Computed values

As incorporated on the Te sublattice in rock-salt PbTe in Fm-3m, cubic (1 in every 16 substituted) was studied in rev-vdW-DF2, where its calculated width of the largest electronic gap close to EF equals 0.623 eV and its calculated HOMO-LUMO energy gap ΔEHL equals 0.000 eV. When undoped PbTe (Fm-3m) is measured, the band gap is 0.3 eV (298 K).
The (110) face of tetragonal CrSi2 in I4/mmm, tetragonal (thickness t = 4.3 Å) was studied in PBE (remark: doubtful), where its DOS within ~0.2 eV of EF equals 0.933 states/eV per atom.
LuPdIn in P-62m was studied in r2SCAN, where its cell parameter a equals 7.627 angstrom and its lattice constant c equals 3.713 angstrom. Experimentally, it has a = 7.629, c = 3.684 Å (Fe2P type).
C incorporated on the B sublattice (site 1 of 4) in monoclinic Fe3NiB4 in Pm, monoclinic (doped with 6.25% carbon) was studied in PBEsol, where its cell parameter a equals 3.949 angstrom, its b-axis lattice constant equals 2.926 angstrom, its lattice constant c equals 5.317 angstrom, its average distance from the dopant site to its 2 nearest neighbors equals 1.724 angstrom and its ΔV_atom/V_atom equals -0.383 %.
Within GLLB-SC, the (110) face of zinc-blende GaAs in F-43m, cubic (thickness t = 14.2 Å) is found to have a calculated direct gap Eg,dir of 1.365 eV. In experiments on bulk GaAs (zincblende, F-43m), the band gap is 1.42 eV (297 K, earlier measurement quoted from literature).
The (001) face of B1 ZrN (thickness t = 11.4 Å) was studied in MACE-MPA-0 (machine-learned potential), where its surface energy per unit area equals 1.40 J m⁻².
monoclinic Ga2Al4As2PSb3 in Pm, monoclinic was studied in PBEsol, where its cell parameter a equals 7.180 angstrom, its b-axis lattice constant equals 4.152 angstrom and its lattice constant c equals 10.18 angstrom.
A 2D form of rhombohedral NiBr2 in R-3m, rhombohedral (3-layer) was studied in LDA, where its maximum site-projected spin moment equals 1.344 μ_B.